CaMg₂H₆ (P4/mmm) by HSE06+BSE -> n(589 nm) with excitonic effects 2.109
LuTaO₄ (I4₁/a), lattice parameters set to LuVO₄ values by RS-DDH+SOC -> calculated minimum vertical band gap 6.821 eV
Au₄Cd₂Sn₃BiSb₂ (I4̄2m) by DFT-r2SCAN -> frequency of the lowest Γ-point optical mode (negative values denote imaginary frequencies) 29.58 1/cm
ZrCoZn (Imma) by PET-OMat-S (machine-learned potential) -> bulk modulus 126 GPa
Sc2InAlN4 (Cmmm) by DFT-PBEsol -> V/N 10.8 Å3/atom
RuNiAl₂ (Fm3̄m) by DFT-r2SCAN -> N(E) within ~0.2 eV of EF 0.389 states/eV per atom, average electron speed at the Fermi level 4.408 10⁵ m/s, G_VRH 99.97 GPa, E_VRH 257.1 GPa, elastic stiffness coefficient c11 291.5 GPa, elastic stiffness coefficient c12 154.2 GPa
Ca₂PdCu (Fm3̄m) by DFT-HSE06 -> frequency of the lowest Γ-point optical mode (negative values denote imaginary frequencies) 58.28 1/cm
Li₂SnN₂ (P3̄m1) by DFT-r2SCAN -> V/N 10.0 Å3/atom
PtIrGe₂ (Pmc2₁) by DFT-PBEsol -> N(E) within ~0.2 eV of EF 0.158 states/eV per atom, G_VRH 81.17 GPa, E_VRH 212.3 GPa, isotropic Poisson ratio (VRH) 0.308, polycrystalline longitudinal sound velocity 4.564 km/s, aggregate shear-wave velocity VS 2.404 km/s
KZrNO5 (C2/c) by SevenNet-l3i5 (machine-learned potential) (remark: without LO-TO splitting) -> highest Γ-point phonon frequency 959 1/cm
BaAg₂Br₈ (I422) by DFT-HSE06 -> calculated band-gap energy 0.00 eV
InGa₆As₅Sb₂ (Imm2), at 3 GPa by HSEsol -> calculated band-gap energy 0.72 eV
Mo₃S₂Se₄ (P3̄m1) by r²SCAN+rVV10 -> density 6.279 g cm⁻³, nearest-neighbor distance averaged over all atoms 2.503 Å, unit cell dimension a 3.276 Å, c-axis lattice parameter 19.00 Å, average distance from the Mo site to its 6 nearest neighbors 2.503 Å
Zn₆SeTe₅ (P3m1) by DFT-PBEsol (remark: doubtful) -> one-third of the trace of the high-frequency dielectric tensor 8.672, average lattice thermal conductivity at room temperature 9.428 W/m·K, lattice thermal conductivity perpendicular to the c axis at room temperature 10.09 W/m·K, lattice thermal conductivity κL along c at room temperature 8.109 W/m·K, isotopically pure lattice thermal conductivity κ_pure at room temperature, averaged over x, y and z 9.742 W/m·K, long-wavelength index of refraction (isotropic average) 2.945
fluorite-type PtSn2 (Fm-3m) by DFT-PBEsol -> bulk modulus 109 GPa
Rb₂ZnSnTe₄ (I4̄2m) by vdW-DF -> V/N 39.2 Å3/atom
NaPtAgGe₂ (I4̄m2) by SevenNet-0 (machine-learned potential) -> V/N 20.1 Å3/atom
AgCuMgSiTe4 (I-4) by PET-OMat-S (machine-learned potential) -> elastic stiffness coefficient c44 23.90 GPa, isotropic Poisson ratio (VRH) 0.323, polycrystalline longitudinal sound velocity 3.611 km/s, aggregate shear-wave velocity VS 1.845 km/s, elastic-constant Debye temperature TD 197.9 K
zinc blende PbSe by DFT-r2SCAN -> V/N 40.1 Å3/atom; vs experimental value: PbSe (Fm-3m): volume = 28.67 Å³/atom (298 K, diffraction)
InGa₃PSbAs₂ (Pmm2) by vdW-DF3-opt1 -> V/N 25.0 Å3/atom
ordered In₀.₈Al₀.₂As (I4̄m2) by DFT-r2SCAN -> density 5.244 g cm⁻³, nearest-neighbor distance averaged over all atoms 2.592 Å, unit cell dimension a 4.257 Å, c-axis lattice parameter 30.09 Å, average distance from the As site to its 4 nearest neighbors 2.608 Å
Fr₂LuAgBr₆ (Fm3̄m) by TASK -> calculated minimum vertical band gap 5.093 eV
ZrGaTl₂ (I4/mmm) by DFT-HSE06 (remark: without LO-TO splitting) -> highest Γ-point phonon frequency 169 1/cm
BeZn₃Se₄ (P4̄3m) by DFT-PBEsol -> total (electronic + ionic) dielectric constant 9.7
CaTa₂O₆ (P4/mmm) by DFT-r2SCAN -> one-third of the trace of the high-frequency dielectric tensor 4.670, long-wavelength index of refraction (isotropic average) 2.161, birefringence (ne − no) 0.004
TaVMoRu (P4mm), +1.5% (100) biaxial strain by r²SCAN-L -> N(E) within ~0.2 eV of EF 0.450 states/eV per atom, average electron speed at the Fermi level 3.481 10⁵ m/s, strain energy per atom 9.682 meV per atom, average in-plane normal stress (+ tensile, − compressive) 6.844 GPa
YPd₂CuGa₂ (P3̄m1) by DFT-PBEsol -> ab-plane ρ × λ 9.255 10⁻¹⁶ Ω m², (ρλ)_c 12.75 10⁻¹⁶ Ω m², isotropic Poisson ratio (VRH) 0.407, polycrystalline longitudinal sound velocity 4.190 km/s, aggregate shear-wave velocity VS 1.659 km/s, elastic-constant Debye temperature TD 219.1 K
ordered Al₀.₂₅Ga₀.₇₅N (Cm) by DFT-r2SCAN -> V/N 11.2 Å3/atom
V₂Co₃ (I4/mmm), at 16 GPa by PBEsol+SOC -> N(E) within ~0.2 eV of EF 0.976 states/eV per atom, highest spin magnetic moment among all atomic sites 1.068 μB, maximum on-site orbital magnetic moment (absolute value) 0.044 μB
LaZnSi (P6̄m2) by DFT-PBEsol -> N(E) within ~0.2 eV of EF 0.886 states/eV per atom, average electron speed at the Fermi level 2.869 10⁵ m/s, directionally averaged bare plasma frequency 3.548 eV, free-carrier plasma energy in the ab plane 3.825 eV, ωp ∥ c 2.918 eV, ⟨ρλ⟩ (orientational average) 15.62 10⁻¹⁶ Ω m²
Ag₂HgBr₂I₂ (P1) by DFT-HSE06 -> calculated band-gap energy 2.29 eV
Ti₃W₃Si₄ (Amm2) by PET-OMAD-S (machine-learned potential) -> bulk modulus 199 GPa